Simulation summary

DFT-r2SCAN predicts that Cu$_{3}$Ti$_{2}$ [C2/m, No. 12] has a cell volume per atom of 13.6 Å³ per atom. Experimentally, Cu3Ti2 (I4/mmm) has a volume of 13.77 Å³/atom (diffraction).

PET-OMat-S (machine-learned potential) gives LiSbTe$_{2}$ [R$\bar{3}$m, No. 166] a cell volume per atom of 28.8 Å³ per atom.

r2SCAN+D3(BJ) gives RbKNaTiOF5 [Imm2] a cell volume per atom of 14.5 Å³ per atom.

AM05 gives Al$_{4}$P$_{2}$AsSb [I$\bar{4}$, No. 82] a cell volume per atom of 23.1 Å³ per atom.

DFT (LDA) gives Hf3TiC4 [Cmmm] a cell volume per atom of 11.5 Å³ per atom.

MACE-MPA-0 (machine-learned potential) predicts that Al$_{3}$GaNb$_{2}$ [R$\bar{3}$m, No. 166] (at 3 GPa) has a cell volume per atom of 15.8 Å³ per atom.

DFT-r2SCAN gives Cu$_{2}$RhTi [P4/mmm, No. 123] a cell volume per atom of 13.1 Å³ per atom.

SG4 predicts that K2HgSnSe4 [I-42m] (-3% biaxial strain in the (001) plane) has a cell volume per atom of 26.5 Å³ per atom. Measurements on unstrained K2HgSnSe4 (I-42m) find a volume of 28.27 Å³/atom (diffraction).

CAM-B3LYP predicts that Ru$_{3}$As$_{7}$P$_{5}$ [P1, No. 1] has a cell volume per atom of 17.7 Å³ per atom.

DFT-PBEsol predicts that W2Ti [Cmmm] has a cell volume per atom of 15.5 Å³ per atom.

DFT-PBEsol gives Pb$_{2}$Sn$_{4}$SiC [I$\bar{4}$, No. 82] a cell volume per atom of 28.1 Å³ per atom.

PBEsol+D3(BJ) predicts that CdO [Fm-3m] has a cell volume per atom of 12.7 Å³ per atom. When it is measured, the volume is 12.95 Å³/atom (diffraction).

DFT-PBEsol predicts that Ag3Cu [P63/mmc] has a cell volume per atom of 15.4 Å³ per atom.

SCAN+rVV10 predicts that La2NiSi [R3m] has a cell volume per atom of 22.3 Å³ per atom.

DFT-HSE06 predicts that CoRuZrSc [P4mm, No. 99] (biaxially strained by -1.2% in the (100) plane) has a cell volume per atom of 15.9 Å³ per atom.

r2SCAN+SOC predicts that GaAgMg$_{2}$Te$_{4}$ [I$\bar{4}$2m, No. 121] (uniaxial [001] strain of +4.5%) has a cell volume per atom of 32.6 Å³ per atom.

DFT-HSE06 predicts that Zr2W [C2/m] has a cell volume per atom of 20.4 Å³ per atom.

DFT-HSE06 predicts that Ag$_{2}$Pd$_{3}$Mg [P$\bar{3}$m1, No. 164] has a cell volume per atom of 16.1 Å³ per atom.

DFT-HSE06 predicts that NiAu$_{2}$Ba [R$\bar{3}$m, No. 166] has a cell volume per atom of 24.4 Å³ per atom.

MS-B86bl predicts that ZnNiY$_{2}$ [Amm2, No. 38] has a cell volume per atom of 22.0 Å³ per atom.

HISS+SOC predicts that BiNiLa [F$\bar{4}$3m, No. 216] has a cell volume per atom of 24.9 Å³ per atom.

TPSS gives Heusler SnPd$_{2}$Hf [Fm$\bar{3}$m, No. 225] a cell volume per atom of 17.6 Å³ per atom.

PET-OMAD-S (machine-learned potential) gives zinc telluride (ZnTe) [P3m1, No. 156] a cell volume per atom of 28.0 Å³ per atom. As measured, ZnTe (F-43m) has a volume of 28.22 Å³/atom (diffraction).

HISS predicts that NiRuNb$_{2}$ [P4/mmm, No. 123] has a cell volume per atom of 14.6 Å³ per atom.

PBEsol0+SOC predicts that Ba$_{4}$SbICl$_{4}$ [Cm, No. 8] has a cell volume per atom of 37.3 Å³ per atom.

DFT-PBEsol predicts that CdThNAs [R$\bar{3}$m, No. 166] has a cell volume per atom of 20.2 Å³ per atom.

DFT-r2SCAN gives Al$_{3}$InAu$_{2}$ [P$\bar{4}$m2, No. 115] a cell volume per atom of 19.4 Å³ per atom.

DFT-PBEsol gives AlAuS$_{2}$ [I$\bar{4}$2d, No. 122] a cell volume per atom of 20.4 Å³ per atom.

PET-MAD-S 1.6 (machine-learned potential) predicts that HgMgSe$_{2}$ [P$\bar{4}$m2, No. 115] has a cell volume per atom of 28.0 Å³ per atom.

DFT-r2SCAN predicts that Bi$_{2}$PbK$_{2}$ [Ibam, No. 72] has a cell volume per atom of 44.0 Å³ per atom.

DFT-r2SCAN gives hafnium indium carbide (Hf$_{2}$InC) [R3m, No. 160] a cell volume per atom of 17.6 Å³ per atom.

DFT-r2SCAN gives Cs4H4SSe2Te [#8] a cell volume per atom of 35.2 Å³ per atom.